Formula; Space group; Functional; Result; measured
hexagonal Zr3PdCu2Al3; P-62m; DFT-r2SCAN; "volumetric mass density 6.421 g/cm3; mean nearest-neighbor separation 2.614 Å; a 6.586 Å; c lattice constant 4.049 Å; average distance from the Pd site to its 9 nearest neighbors 2.665 Å"; -
SrSe4; Cmmm; DFT-r2SCAN; "volumetric mass density 4.589 g/cm3; mean nearest-neighbor separation 2.558 Å; a 4.227 Å; lattice constant b 16.44 Å; c lattice constant 4.202 Å; d_avg (Se site to first-shell neighbours) 2.395 Å"; -
triclinic AuPSe2; P1; r2SCAN+D3(BJ); "volumetric mass density 6.773 g/cm3; mean nearest-neighbor separation 2.221 Å; average nearest-neighbor distance for selenium atoms 2.197 Å"; -
rhombohedral Pb3Si4Ge7; R3m; DFT-r2SCAN; "volumetric mass density 5.782 g/cm3; mean nearest-neighbor separation 2.484 Å; a 4.137 Å; c lattice constant 72.22 Å; average distance from the Pb site to its 4 nearest neighbors 2.661 Å"; -
rhombohedral MnVF6; R-3; DFT-r2SCAN; "volumetric mass density 3.651 g/cm3; mean nearest-neighbor separation 1.890 Å"; -
r-BS; R-3m; r2SCAN+rVV10; "volumetric mass density 2.604 g/cm3; mean nearest-neighbor separation 1.823 Å; a 3.048 Å; c lattice constant 20.38 Å; average distance from the B site to its 4 nearest neighbors 1.885 Å"; a = 3.059, c = 20.371 Å (rhombohedral r-BS, hexagonal setting, powder X-ray diffraction)
orthorhombic ordered InP0.75As0.25; Amm2; DFT-r2SCAN; "volumetric mass density 4.928 g/cm3; mean nearest-neighbor separation 2.568 Å; a 4.213 Å; lattice constant b 8.425 Å; c lattice constant 11.91 Å; average distance from the In site to its 4 nearest neighbors 2.579 Å"; -
tetragonal LiBSe2; I-42d; DFT-r2SCAN; "volumetric mass density 4.103 g/cm3; mean nearest-neighbor separation 2.194 Å; a 5.682 Å; c lattice constant 8.809 Å; average distance from the Li site to its 4 nearest neighbors 2.543 Å"; -
orthorhombic BeZn2Te3; Cmc21; DFT-r2SCAN; "volumetric mass density 5.471 g/cm3; mean nearest-neighbor separation 2.515 Å; a 12.60 Å; lattice constant b 7.278 Å; c lattice constant 6.919 Å; average distance from the Zn site to its 4 nearest neighbors 2.645 Å"; -
Hf2IrCo3; R-3m; DFT-r2SCAN; "volumetric mass density 13.77 g/cm3; mean nearest-neighbor separation 2.575 Å; average distance from the Hf site to its 16 nearest neighbors 2.967 Å"; -
rhombohedral HfTeH2; R3m; DFT-HSE06; "volumetric mass density 9.319 g/cm3; mean nearest-neighbor separation 2.244 Å; a 3.577 Å; c lattice constant 14.87 Å; average distance from the Te site to its 14 nearest neighbors 3.058 Å"; -
Mo2GeN; P63/mmc; DFT-r2SCAN; "volumetric mass density 9.089 g/cm3; mean nearest-neighbor separation 2.290 Å; a 2.933 Å; c lattice constant 13.66 Å; average distance from the Mo site to its 3 nearest neighbors 2.161 Å"; -